DFT results

Calculations on GaAs (P63/mmc) with LDA yield a volume of 25.1 Å³/atom. In the lab, GaAs (F-43m) shows a volume of 22.59 Å³/atom (diffraction).
Calculations on the Pd-Co compound Pd₂Co₃ (R-3m, #166) ((001) biaxial strain, ε = +1.6%) with PBEsol yield a volume of 12.6 Å³/atom.
Calculations on the Os-Au-Zn-Ga compound Os₂AuZn₄Ga (R-3m, #166) with RPBE yield a volume of 15.1 Å³/atom.
Calculations on molybdenum sulfide selenide (MoSeS) (P-3m1, #164) ((0001) biaxial strain, ε = -0.8%) with PET-OMat-S+D3(BJ) (machine-learned potential) yield a volume of 18.4 Å³/atom.
With PET-OMat-S (machine-learned potential), we obtain for VNbLi₈K₂O₁₀ (P1, #1) a volume of 11.1 Å³/atom.
With PBEsol, we obtain for Cu₂Cr₆CN (Fm-3m, #225) ((111) biaxial strain, ε = +3.6%) a volume of 11.0 Å³/atom.
With PET-OMat-S (machine-learned potential), we obtain for the Sc-Ir-Co compound Sc₄Ir₇Co (C2/m, #12) a volume of 16.5 Å³/atom.
With RPBE, we obtain for α-nickel monosulfide ((0001) biaxial strain, ε = -1%) a volume of 13.5 Å³/atom. Experiment gives unstrained NiS (P63/mmc) a volume of 13.60 Å³/atom (diffraction).
Calculations on B1 rubidium chloride with MACE-MPA-0 (machine-learned potential) yield a volume of 37.0 Å³/atom. As measured, it has a volume of 35.63 Å³/atom (diffraction).
With SevenNet-0 (machine-learned potential), we obtain for rock-salt NbC (Fm-3m) a volume of 11.4 Å³/atom. In the lab, it shows a volume of 11.16 Å³/atom (diffraction).
Calculations on magnesium zinc oxide (Mg₅ZnO₆) (Cmmm, #65) (at 4 GPa) with PBEsol+D3(BJ) yield a volume of 9.1 Å³/atom.
With PBE, we obtain for InGa2AlO6 (R3) (R3 order with 77% unlike pairs) a volume of 10.5 Å³/atom.
With PBE+U, we obtain for rutile TiO2 (P42/mnm) a volume of 11.0 Å³/atom. Experiment gives it a volume of 10.40 Å³/atom (diffraction).
Calculations on Ru2IrNiSi8 (R3m) with PBE yield a volume of 14.9 Å³/atom.
With r2SCAN, we obtain for scandium(III) oxide (Sc₂O₃) (R3m, #160) (at 4 GPa) a volume of 12.1 Å³/atom. When Sc2O3 (Ia-3) at ambient pressure is measured, the volume is 11.89 Å³/atom (296 K, diffraction).
With CHGNet 0.3.0 (machine-learned potential), we obtain for barium zincate (BaZnO₂) (P3₁21, #152) ((0001) biaxial strain, ε = +0.75%) a volume of 17.7 Å³/atom. Experimentally, unstrained BaZnO2 (P3121) has a volume of 16.84 Å³/atom (diffraction).
Calculations on SrHfSb2S2 (P4mm) with PET-OMat-S (machine-learned potential) yield a volume of 24.7 Å³/atom.
With PET-MAD-S 1.6 (machine-learned potential), we obtain for indium aluminum oxide (InAlO₃) (R32, #155) ((10-10) biaxial strain, ε = +1%) a volume of 10.7 Å³/atom.
With rev-vdW-DF2, we obtain for fcc platinum a volume of 15.5 Å³/atom. Experimentally, it has a volume of 15.09 Å³/atom (diffraction).
Calculations on hafnium titanium vanadium nitride (Hf₂Ti₂VN₅) (I4/mmm, #139) ((001) biaxial strain, ε = +1%) with PBEsol yield a volume of 10.3 Å³/atom.
Calculations on Hf₂S₂SeTe (Pm, #6) (-1% uniaxial deformation along [010]) with PBE+D3(BJ) yield a volume of 24.0 Å³/atom.
Calculations on double perovskite Cs2AgInBr6 (Fm-3m) with PBEsol yield a volume of 32.5 Å³/atom.
Calculations on Sb₂Se₂Te (R3m, #160) with LDA yield a volume of 27.8 Å³/atom. As measured, Sb2Se2Te (R3m) has a volume of 28.79 Å³/atom (diffraction).
Calculations on H₃TeCCl₃ (P2₁/c, #14) (-1% uniaxial deformation along [010]) with r²SCAN+D3(BJ) yield a volume of 18.4 Å³/atom. In experiments on unstrained H3TeCCl3 (P21/c), the volume is 18.84 Å³/atom (diffraction).